Computed values

Formula  Space group  System  Functional  Volume [Å³/atom]  lab value
Hf2 O8 Ti1 Zr1  I-4  (100) in-plane biaxial strain of -1.2%  CHGNet 0.3.0+D3(BJ) (machine-learned potential)  11  -
Al2 Co1 Pt1  P4/mmm  -  PET-OMat-S (machine-learned potential)  13  -
ordered ZnS₀.₅Se₀.₅  R3m  -  PET-OMat-S (machine-learned potential)  22  -
sodium nitride (Na₃N)  P6₃/mmc  -  RPBE  18  Na3N (Pm-3m): volume = 26.37 Å³/atom (293 K, diffraction)
ordered Sn₀.₂₅Ge₀.₁₂₅Si₀.₆₂₅  Cmm2  -  GFN1-xTB (tight binding)  24  -
C1 Si1 Sn1 Ta1  Pmm2  -  GGA-PBEsol  17  -
CuH2AsO4  Pna21  -1.5% uniaxial strain along [010]  GGA-PBE  13  -
Au1 Li1 Te4  P2/c  -  PET-MAD-S 1.6 (machine-learned potential)  30  -
Ni3 Si2  P-6m2  -  PET-OMat-S (machine-learned potential)  12  -
rutile germania  P4₂/mnm  -  DFT-LDA  9  volume = 9.26 Å³/atom (diffraction)
ordered Ge₀.₂Si₀.₈C  P3m1  -  MACE-MPA-0 (machine-learned potential)  11  -
Au1 Bi3  P4/mmm  under 1 GPa pressure  WC  30  -
Al10 Mo1 Ni1  P312  (0001) in-plane biaxial strain of -1%  GGA-PBE  15  -
SrMgS2  P4/mmm  -  r2SCAN+rVV10  23  -
cubic SrF2  Fm-3m  -  AM05  16  volume = 15.54 Å³/atom (diffraction)
Co2 Ni3 Si10  I4/mmm  (001) in-plane biaxial strain of -0.75%  SevenNet-0 (machine-learned potential)  13  -